Task: estimate the PET-OMat-S (machine-learned potential) result for LiMnAs (space group P4/nmm, tetragonal) (+1% uniaxial strain along [110]).
Answer: volume 15.0 Å^3/atom

Q: What does LDA give for ordered Ga₀.₄Al₀.₆As (space group C2, monoclinic)?
A: The volume is 22.3 Å^3/atom.

Task: estimate the PBE result for SnP (space group I4mm) (-2% biaxial strain in the (001) plane).
Answer: volume 22.2 Å^3/atom

Task: estimate the Stillinger-Weber (force field) result for Zn₆Te₅S (space group P31m, trigonal).
Answer: volume 26.8 Å^3/atom

Task: estimate the PBEsol result for Sn₂HfRuO₆ (space group C2/m, monoclinic).
Answer: volume 12.6 Å^3/atom

Q: What does LDA give for Ge₃S₂Se₄ (space group P3m1, trigonal)?
A: The volume is 20.6 Å^3/atom.

Task: estimate the MACE-MPA-0 (machine-learned potential) result for Cs₂AgGaF₆ (space group Fm3̄m, cubic).
Answer: volume 18.2 Å^3/atom

Q: What does r2SCAN give for BaYCu₂O₅ (space group P4/mmm, tetragonal) (-0.75% biaxial strain in the (001) plane)?
A: The volume is 12.2 Å^3/atom.

Task: estimate the PET-MAD-S 1.6 (machine-learned potential) result for β-tridymite SiO₂ (space group P6₃/mmc, hexagonal).
Answer: volume 16.9 Å^3/atom
When it is measured, the volume is 15.23 Å³/atom (diffraction).

Task: estimate the MACE-MPA-0 (machine-learned potential) result for Hf₂TiVN₄ (space group P2/m, monoclinic) (-1.6% biaxial strain in the (001) plane).
Answer: volume 10.3 Å^3/atom

Q: What does MS2 give for fluorite-type AuGa₂?
A: The volume is 18.7 Å^3/atom.
When it is measured, the volume is 18.57 Å³/atom (diffraction).

Q: What does LDA give for ferroelectric LiNbO3 (space group R3c)?
A: The volume is 10.2 Å^3/atom.
Measurements on it find a volume of 10.62 Å³/atom (293 K, diffraction).